According to DFT (r2SCAN), triclinic CsCuS6 (space group P-1) has an a-axis length of 7.301 angstrom, a unit cell dimension b of 10.864 angstrom, a c lattice constant of 11.273 angstrom, an α of 74.45 °, a β of 84.77 ° and an angle between the a and b axes of 77.93 °.
According to DD-r2SCANH with spin-orbit coupling, orthorhombic SrHfO3 (space group Pnma) (r2SCAN-optimized structure) has a theoretical min. direct gap of 6.85 eV. In the lab, SrHfO3 (Pnma) shows a band gap of 6.1 eV (film, spectroscopic ellipsometry).
According to revPBE, bromargyrite (AgBr) has a top Γ-point phonon frequency ν_max with the long-range dipole-dipole (LO-TO) correction of 108 cm⁻¹ and a Γ-point LO phonon wavenumber of 108 cm⁻¹. Measurements on it find a zone-centre LO phonon of 17 meV.
At the DFT (PBE) level, tetragonal SrFe2As2 (space group I4/mmm) (remark: in its own antiferromagnetic order) shows a magnetic moment of 0.00 μB per atom.
According to r2SCAN+D4, cubic HgCr2S4 (space group Fd-3m) has a spin magnetic moment μS on the chromium atom of 2.78 Bohr magnetons. As measured, it has an ordered moment of 2.7 μB (for Cr, give or take 0.1, at 1.5 K, by neutron diffraction, on a powder).
According to revPBE+D3, rhombohedral perovskite CsGeBr3 has a formation energy of -1.16 eV atom⁻¹.
According to revPBE, cubic NaClO3 has a formation energy of -0.53 eV atom⁻¹. In the lab, it shows a formation enthalpy of -365.8 kJ/mol (298 K).
According to MS2, orthorhombic Cs2Hg3S4 (space group Ibam) has an a-axis length of 6.294 angstrom, a unit cell dimension b of 11.760 angstrom and a c lattice constant of 14.543 angstrom. Experiment gives it a = 6.278, b = 11.601, c = 14.431 Å (293 K, diffraction, on the paper's own axes).